crystal & space group & system & lab value & theory & remark & computed band gap [eV] \\
\hline
Hf4ZrS10 & - & sheet & - & HSE06@PBE & - & 2.03 \\
Ge3Si & R3m & - & - & HSE06 & - & 1.02 \\
h-MgO & P6_3/mmc & - & MgO (magnesia, Fm-3m): band gap = 7.8 eV & LDA & - & 3.49 \\
Pb2TiZrO6 & P4/mmm & - & - & r2SCAN & - & 2.00 \\
LaSO & Cmce & -1.5% biaxial strain in the (001) plane & LaSO (Cmce): optical gap = 2.56 eV (the onset of absorption within the sulphur pairs, at an unstated temperature, by diffuse reflectance, on a powder) & HSE06@PBE & - & 2.60 \\
TiSi3O8 & C2/m & on the lattice of GeSi3O8 & - & PBEsol & - & 1.80 \\
anatase (TiO2) & - & - & band gap = 3.2 eV (anatase, bulk value) & GW (G0W0@PBEsol) & - & 3.71 \\
WMo3Se2Te6 & Pm & ε_biax = +0.5% in the (001) plane & - & HSE06@PBE & - & 1.11 \\
MgZnO2 & R3m & - & Mg0.5Zn0.5O (alloy): band gap = 4.5 eV (film) & PBE0@PBE & - & 4.07 \\
B20 RuSi & - & - & band gap = 0.31 eV (activated resistivity) & r2SCAN0 & doubtful: the step to a band edge, which was taken from another method's bands, may not hold here & 1.49 \\
IrCuAl & Imma & at 12 GPa & - & PBEsol & - & 0.00 \\
Ga2AlSb3 & I-4m2 & - & - & HSE06@PBE & - & 1.02 \\
CsCl-type FeAl & - & - & band gap = 0 eV (metallic, no gap) & PBEsol & - & 0.00 \\
InGaAl2Sb4 & Cm & +1% axial strain in the [001] direction & - & PBE+D3 & - & 0.40 \\
BaSrTi2O6 & Amm2 & +1% biaxial strain in the (010) plane & Ba0.5Sr0.5TiO3 (alloy, Pm-3m): optical gap = 3.2 eV (film, spin-coated at 8000 rpm on Si(100), annealed 850 C, reflectance Tauc plot) & HSE06 & - & 3.50 \\
GeSc2Se2Te2 & Imm2 & - & - & r2SCAN & - & 0.47 \\